First-principles data

Calculations on a (110)-oriented film of Mg2Sc2MnS6 (about 10 Å thick (on the ordered crystal's own axes)) with PBEsol+DMFT yield a largest local d moment surviving at long times in the paramagnet of 4.737 Bohr magnetons and a highest instantaneous on-site magnetic moment of the d electrons of 4.765 Bohr magnetons.
With DFT (PBEsol), we obtain for S at the N position (site 1 of 6) in Sn2GeSi3N8 (#8) (1 in 16) an energy of substitution of 2.18 eV.
With r2SCAN meta-GGA, we obtain for the Rh4CoNi4(1 1 0) surface (#139) (10.8 Å film) a calculated energy band gap of 0.00 eV.
Calculations on the neutral Ni vacancy in CaNi4Sb2 (#136) (28-atom cell) with SOGGA11 yield an average DOS within approximately ±0.4 eV of the Fermi level of 0.924 states/eV per atom.
With DFT-LDA, we obtain for the Cs4RuO4(0 1 0) surface (#12) (6.6 Å film) a maximum atom-resolved spin moment of 1.182 Bohr magnetons.
Calculations on the SrCaInN(0 0 1) surface (#63) (4.9 Å film) with r2SCAN meta-GGA (remark: doubtful) yield an average DOS within approximately ±0.2 eV of the Fermi level of 0.387 states/eV per atom.
Calculations on Cl at the S position (4-fold site) in LaScNiS3 (#11) (1 in 12) with HSE06 hybrid DFT yield an energy of substitution of 0.36 eV.
Calculations on AgSbS2 (#13) with DFT-LDA yield a calculated energy band gap of 0.67 eV. When AgSbS2 (phase not stated) is measured, the band gap is 1.72 eV.
With r2SCAN+D3(BJ), we obtain for the neutral S vacancy in Hf3Sn2S2Se8 (#164) (45-atom cell) an average outward displacement of the defect's nearest neighbors of 0.089 angstrom and a maximum change in position of a host atom of 0.594 angstrom.
Calculations on the (010) surface of wolframite-type ScNbO4 (P2/c) (5.7 Å film) with HSE06 hybrid DFT yield a calculated min. direct gap of 5.598 eV. Measurements on bulk ScNbO4 (monoclinic wolframite-type, P2/c) find a band gap of 4.8 eV (powder, UV-vis diffuse reflectance).
With DFT (PBEsol), we obtain for the CoPS(0 1 0) surface (#31) (4.4 Å film) a calculated energy band gap of 0.00 eV. Measurements on bulk CoPS (pyrite-type derivative, tetragonal) find a band gap of 0.4 eV (298 K).
With SCAN+rVV10, we obtain for CoAl3 (#2) an average DOS within approximately ±0.4 eV of the Fermi level of 0.270 states/eV per atom.